Computed values

formula & symmetry & case & theory & calculated lowest direct band-gap energy E_dir [eV] & lab value \\
\hline
wurtzite InP & P6₃mc & - & HSE06@PBE & 1.421 & InP (P63mc): band gap = 1.42 eV (nanostructure, 300 K, photoluminescence) \\
Sr₂HfPbO₆ & Fm3̄m & under 5 GPa pressure & GW (G₀W₀@PBEsol) & 4.220 & - \\
2H delafossite CuInO₂ & - & - & GW (G₀W₀@PBE) & 1.883 & - \\
CaMgAsBr & Pmm2 & on the lattice of CaMgAsI & PBE+SOC & 1.192 & - \\
Si₃P₄ & P31c & - & HSEsol & 1.358 & - \\
ZrRuN₂ & R3̄m & - & LDA (VWN) & 0.634 & - \\
BiInS3 & - & sheet & HSE03 & 1.319 & - \\
β-GaSe & P6₃/mmc & - & HSE06 & 1.756 & smallest direct gap = 1.97 eV (powder, diffuse reflectance) \\
Zn2SSe & P3m1 & +2.25% biaxial strain in the (0001) plane & LAK & 2.259 & - \\
HfNiGe & F4̄3m & - & r2SCAN & 1.551 & - \\
Ta₂O₅ & C2/m & -1.5% (001) biaxial strain & PBE & 2.137 & unstrained Ta2O5 (Amm2): band gap = 4.0 eV (powder, diffuse reflectance) \\
In₂GaP₃ & Imm2 & - & HSE06@PBE & 1.610 & - \\
PbCO₃ & R3m & - & HSE06 & 5.044 & PbCO3 (Pnma): band gap = 4.4 eV \\
MgCd2ZnSe4 & Cm & - & vdW-DF-C09 & 1.113 & - \\
Sn₃N₄ & I4̄3d & - & HSE06@PBE & 1.046 & Sn3N4 (γ, spinel, Fd-3m): band gap = 1.55 eV \\
Bi₂ScAlO₆ & P4/mmm & under 16 GPa pressure & HSE06 & 2.232 & - \\
ordered In₀.₂₅Ga₀.₇₅N & P3m1 & +1% (0001) biaxial strain & GW (G₀W₀@PBE) & 1.216 & In0.25Ga0.75N (alloy, P63mc): band gap = 2.55 eV (film, 105 nm, 295 K, optical transmission) \\
Ge5Si7 & Cm & -1% biaxial strain in the (001) plane & HSE06@PBE & 1.282 & - \\
PbSnSSe & Pm & -2% (001) biaxial strain & GW (G₀W₀@PBE) & 0.938 & - \\
Pb₂HfSnO₆ & Pmm2 & - & GLLB-SC & 4.350 & - \\
GeSi3 & Cm & - & PBEsol & 0.564 & - \\
ordered Si₀.₅Ge₀.₅O₂ & Cmmm & with the lattice vectors of TiGeO₄ & PBE+U & 0.487 & - \\
ZnS & P6₃mc & under 12 GPa pressure & HSEsol & 3.942 & ZnS (4H, P63mc) at ambient pressure: band gap = 3.85 eV \\
cubic BAs & F-43m & -1.6% biaxial strain in the (001) plane & PBEsol & 3.160 & unstrained BAs (zinc blende, F-43m): smallest direct gap = 4.12 eV (300 K, spectroscopic ellipsometry) \\
LaYAl₂O₆ & I4̄2m & under 4 GPa pressure & r2SCAN & 4.235 & - \\
tetragonal WO₃ & P4/nmm & - & GW (G₀W₀@PBEsol) & 1.218 & WO3 (P21/c): smallest direct gap = 3.5 eV (direct optical gap, photoelectrochemical) \\
Ga5BP6 & Cm & - & HSE06@PBE & 2.318 & - \\
CsBe₂BO₃F₂ & R32 & - & HSE06@PBE & 7.934 & optical gap = 8.23 eV (UV absorption edge) \\
KH2PO3Te & Cm & - & GW (G₀W₀@PBE) & 5.390 & - \\
ordered Na₀.₅Li₀.₅Cl₀.₅Br₀.₅ & R3m & under 1 GPa pressure & GW (G₀W₀@PBE) & 7.110 & - \\
ordered Ga₀.₅Al₀.₅N & P3m1 & with the lattice vectors of InAlN₂ & GW (G₀W₀@PBEsol) & 2.760 & - \\
Bi₅SbSe₂Te₇ & P3m1 & - & HSE06@PBE & 0.343 & - \\